Computed values

* BaLuO6I (P312): SevenNet-0 (machine-learned potential) C44 29.15 GPa, Poisson's ratio νH in the Hill approximation 0.307, polycrystalline P-wave velocity 4.362 km/s, speed of sound (shear waves, polycrystal) 2.300 km/s, Debye temperature (elastic) 298.1 K
* triclinic C22H14 (P-1), at a pressure of 2 GPa: HSE06+D3 (remark: doubtful: two programs disagree under rVV10) lattice constant a 6.008 Å; vs experiment: C22H14 (P-1): a = 6.266, b = 7.775, c = 14.53 Å (single crystal, 300 K, single-crystal XRD, on the paper's own axes)
* orthorhombic In3GaTe2S2 (F222), at a pressure of 6 GPa: DFT (PBEsol) (remark: doubtful: the k-mesh, or the interpolation on it, may be too coarse) cell volume per atom 22.7 Å^3/atom
* monoclinic FeWS2Se2 (C2/m), with the lattice vectors of SnWS2Se2: DFT-LDA theoretical Eg 0.00 eV
* monoclinic Sr4CrFeO6 (C2/m), ε_[001] = -0.8%, uniaxial: r2SCAN meta-GGA first-shell Sr bond distance (max.) 2.643 Å, mean ε_trans 0.248 %
* tetragonal Sc5CoGa4 (P4/mmm), -1% (001) biaxial strain: PBEsol+SOC density of electronic states g(E) within roughly 0.2 eV on either side of the Fermi level 0.447 states/eV per atom, maximum local spin moment 0.765 μ_B, maximum absolute local orbital moment 0.036 μ_B
* cubic Hf2Co6B (Fm-3m): DFT (PBEsol) theoretical Eg 0.00 eV
* tetragonal Ca2Ir4ZnGe3 (P-4m2): BLYP density of electronic states g(E) within roughly 0.2 eV on either side of the Fermi level 0.350 states/eV per atom
* AgNiF4 (P21/c), spins parallel: r2SCAN meta-GGA net spin moment 0.17 Bohr magnetons per atom
* HCl (Pnma), at 6 GPa: HSE06+D3 theoretical direct band gap 6.791 eV, directionally averaged hole effective mass (harmonic mean) 1.011 m₀
* tetragonal CrPt4CoP (P4/mmm): r2SCAN meta-GGA net spin moment 0.76 Bohr magnetons per atom
* orthorhombic FeCo2PtNi4 (Pmmm): DFT (PBEsol) formation enthalpy -0.04 eV atom⁻¹
* trigonal SnGe2STe2 (P-3m1), at a pressure of 2 GPa: DFT (PBEsol) cell volume per atom 24.1 Å^3/atom
* hexagonal RuCo5Cu2 (P-6m2): DFT (PBEsol) cell volume per atom 11.1 Å^3/atom
* rhombohedral YGa3B4O12 (R32), at a pressure of 16 GPa: evGW@r2SCAN theoretical direct band gap 8.972 eV
* delafossite LaCuO2 (R-3m), +3% biaxial strain in the (11-20) plane: vdW-DF (remark: doubtful) directionally averaged hole effective mass (harmonic mean) 2.794 m₀
* rhombohedral LaInS2 (R-3m): r2SCAN meta-GGA (remark: doubtful) me* 1.72 m₀
* orthorhombic Cs2Li2ZrSe4 (C222): DFT (PBEsol) formation enthalpy -1.32 eV atom⁻¹
* monoclinic NaSbO2 (C2/c): HSE06 hybrid DFT (remark: doubtful: it relaxed to a cell whose proportions differ from the given one's by over 8%) theoretical direct band gap 2.569 eV, directionally averaged hole effective mass (harmonic mean) 0.977 m₀
* rhombohedral Y2MnZrS6 (R3): HSE06 hybrid DFT cell volume per atom 23.0 Å^3/atom
* rhombohedral Cu2Cr3NbS8 (R-3m): HSE12 (remark: doubtful) theoretical Eg 0.30 eV
* hexagonal CaGaAsO (P6_3mc): SevenNet-l3i5 (machine-learned potential) incompressibility 55 GPa
* NaIn2Br3 (Immm): DFT (PBEsol) theoretical direct band gap 1.609 eV
* trigonal ZnSbAs (P3m1): LAK theoretical Eg 0.00 eV